{"formula": "ordered HfTe1.5Se0.5", "sg": "P3m1", "xc": "PBE+D3(BJ)", "volume [Å³ per atom]": 27.5}
{"formula": "Cd2ZnTe3", "sg": "Imm2", "xc": "PET-MAD-S 1.6+D3(BJ) (machine-learned potential)", "volume [Å³ per atom]": 32.2}
{"formula": "high-pressure rhombohedral KO3Cl", "xc": "r²SCAN", "volume [Å³ per atom]": 15.9, "expt.": "KO3Cl (P21/m): volume = 17.05 Å³/atom (diffraction)"}
{"formula": "CoFeAs2", "sg": "Pmn21", "xc": "MACE-MPA-0 (machine-learned potential)", "volume [Å³ per atom]": 13.4}
{"formula": "wurtzite aluminum antimonide", "xc": "GGA-PBEsol", "volume [Å³ per atom]": 29.3, "expt.": "AlSb (F-43m): volume = 28.86 Å³/atom (diffraction)"}
{"formula": "strontium subnitride (Sr2N)", "sg": "R-3m", "xc": "GGA-PBEsol", "volume [Å³ per atom]": 28.6}
{"formula": "ScTaPd2Sn2", "sg": "R3m", "xc": "MACE-MPA-0 (machine-learned potential)", "volume [Å³ per atom]": 20.8}
{"formula": "Mg3Cd2Be3S8", "sg": "Cmm2", "xc": "r²SCAN", "volume [Å³ per atom]": 19.9}
{"formula": "SnFe3", "sg": "P63/mmc", "xc": "MACE-MPA-0 (machine-learned potential)", "volume [Å³ per atom]": 14.2, "expt.": "volume = 13.98 Å³/atom (diffraction)"}
{"formula": "Li", "sg": "Fm-3m", "xc": "GGA-PBE", "volume [Å³ per atom]": 20.8, "expt.": "volume = 21.35 Å³/atom (diffraction)"}
{"formula": "IrSrO3", "sg": "Cmcm", "xc": "GGA-PBE", "volume [Å³ per atom]": 12.6}
{"formula": "dicopper tin trisulfide (Cu2SnS3)", "sg": "Cc", "xc": "GGA-PBEsol", "volume [Å³ per atom]": 19.6, "expt.": "volume = 20.11 Å³/atom (diffraction)"}
{"formula": "ordered Ga0.2Al0.6In0.2Sb", "sg": "Cm", "xc": "PBE+D4", "volume [Å³ per atom]": 30.2}
{"formula": "MnP-type palladium monogermanide", "sg": "Pnma", "xc": "GGA-PBE", "volume [Å³ per atom]": 16.6, "expt.": "volume = 15.75 Å³/atom (diffraction)"}
{"formula": "ordered Si0.5Ge0.5O2", "sg": "P21", "xc": "GGA-PBEsol", "volume [Å³ per atom]": 15.6}
{"formula": "RuSi2", "sg": "Fm-3m", "xc": "GGA-PBE", "volume [Å³ per atom]": 15.2}
{"formula": "L12 Pd3Au", "xc": "EAM (force field)", "volume [Å³ per atom]": 15.3}
{"formula": "BaSrHfTiO6", "sg": "I-4", "xc": "SevenNet-0 (machine-learned potential)", "volume [Å³ per atom]": 13.6}
{"formula": "ordered Ga0.75Al0.25P0.75As0.25", "sg": "Cm", "xc": "GGA-PBEsol", "volume [Å³ per atom]": 20.8}
{"formula": "Zn2Ag4Si2S5O3", "sg": "P1", "xc": "r²SCAN", "volume [Å³ per atom]": 17.8}
{"formula": "NbTaCN", "sg": "R3m", "xc": "PET-OMat-S (machine-learned potential)", "volume [Å³ per atom]": 11.2}
{"formula": "α-molybdenum digermanide", "xc": "PET-MAD-S 1.6 (machine-learned potential)", "volume [Å³ per atom]": 15.6, "expt.": "volume = 15.65 Å³/atom (diffraction)"}
{"formula": "ZrTi3S8", "sg": "Cmmm", "xc": "PET-OMat-S (machine-learned potential)", "volume [Å³ per atom]": 20.7}
{"formula": "ordered In0.5Ga0.5P0.5Sb0.5", "sg": "R3m", "xc": "GGA-PBE", "volume [Å³ per atom]": 28.4}
{"formula": "hcp palladium", "xc": "GGA-PBEsol", "volume [Å³ per atom]": 14.6, "expt.": "Pd (Fm-3m): volume = 14.75 Å³/atom (diffraction)"}
{"formula": "Co9WTa2", "sg": "R-3m", "xc": "MACE-MPA-0 (machine-learned potential)", "volume [Å³ per atom]": 12.0}
{"formula": "lanthanum yttrium oxide (LaYO3)", "sg": "P3m1", "xc": "GGA-PBE", "volume [Å³ per atom]": 15.2}
{"formula": "VHf2C3", "sg": "C2/m", "xc": "GGA-PBE", "volume [Å³ per atom]": 11.5}
{"formula": "Cd3TeSe2", "sg": "Cmc21", "xc": "Stillinger-Weber (force field)", "volume [Å³ per atom]": 29.7}
{"formula": "Al5Ni", "sg": "P2/m", "xc": "GGA-PBEsol", "volume [Å³ per atom]": 14.6}
{"formula": "ordered GaTe0.5Se0.25S0.25", "sg": "Cm", "xc": "r2SCAN+D3(BJ)", "volume [Å³ per atom]": 26.8}
{"formula": "NbAs", "sg": "I41md", "xc": "GGA-PBE", "volume [Å³ per atom]": 17.9, "expt.": "volume = 17.39 Å³/atom (diffraction)"}